First-principles data

compound	space group	case	theory	result	lab value
rubidium fluorosilicate	Fm-3m	(1 1 0) slab, 5.9 Å film	HSE06@PBE	calculated Eg^dir 8.632 eV	-
KTO	C2/c	(0 0 1) slab, 10.5 Å film	HISS	calculated Eg^dir 6.018 eV	bulk KTaO3 (Pm-3m): smallest direct gap = 4.15 eV (295 K, spectroscopic ellipsometry)
BiPbFr	Imm2	(1 0 0) slab, 10.3 Å film	HSE12	calculated Eg^dir 1.530 eV	-
GaAl2B2As5	R3m	-	HSE06 hybrid DFT	calculated Eg^dir 1.023 eV	-
anticotunnite caesium sulfide	-	-	DFT-LDA	calculated Eg^dir 1.881 eV	-
In5AsSb4	I-4	(1 0 0) slab, 5.1 Å film	HSE06 hybrid DFT	calculated Eg^dir 0.878 eV	-
monoclinic ruthenium tetraphosphide	-	(0 1 0) slab, 4.7 Å film	evGW0@PBEsol	calculated Eg^dir 0.955 eV	bulk RuP4 (r, CdP4 type, P21/c): band gap = 0.38 eV (powder, 300 to 500 K, thermal gap, twice the resistivity activation energy, resistivity vs temperature)
LaSO	Cmce	(110) surface, 5.4 Å film	HSE06@PBE	calculated Eg^dir 3.270 eV	-
WMoSSe3	P2/m	sheet, 2 layers	MS1	calculated Eg^dir 1.504 eV	-
Pt3SnS4Se4	Cm	freestanding sheet, 2 layers	DFT-LDA	calculated Eg^dir 0.822 eV	-
BiAuTe	-	slab cut parallel to the (001) plane, about 10 Å thick (on the ordered crystal's own axes), with Sb for the outermost Bi	r2SCAN meta-GGA	calculated Eg^dir 0.420 eV	-
GaInAg2Se2Te2	C2	(1 0 0) slab, 12.5 Å film	HSE06 hybrid DFT	calculated Eg^dir 1.006 eV	-
CdZnS2	Pmn21	-	HSE06 hybrid DFT	calculated Eg^dir 2.558 eV	-
BeCdSe2	Pna21	(100) surface, 16.8 Å film	HISS	calculated Eg^dir 3.284 eV	-
NbBa2Li3N4	C2/c	(0 0 1) slab, 14.3 Å film	optB88-vdW	calculated Eg^dir 1.568 eV	-
ZnCa4O5	I4	(1 1 0) slab, 10.4 Å film	HISS	calculated Eg^dir 3.919 eV	-
H4NI	P4/nmm	freestanding sheet, 1 layer	HSE06+D3	calculated Eg^dir 5.537 eV; hole conductivity effective mass (directional harmonic mean) 5.552 mₑ	-
Y2BiSbO8	Cmmm	(010) surface, 3.6 Å film	r2SCAN meta-GGA	calculated Eg^dir 1.038 eV	-
ZrHfS2Se2	C2/m	freestanding sheet, 5 layers	rVV10	calculated Eg^dir 0.725 eV	-
BaZnO2	Pna21	(010) surface, 11.0 Å film	MS0	calculated Eg^dir 2.547 eV	-
LaBrI2	Cmcm	sheet, 2 layers	rVV10	calculated Eg^dir 2.257 eV	-
SrKSb	P6_3/mmc	(11-20) slab, 11.5 Å film	WC	calculated Eg^dir 0.197 eV	-
Rb2CdFCl3	Immm	(010) surface, 12.9 Å film	HSE06 hybrid DFT	calculated Eg^dir 4.878 eV	-
barium zinc oxysulfide	P3m1	(11-20) slab, 4.0 Å film	HSE12	calculated Eg^dir 3.956 eV	-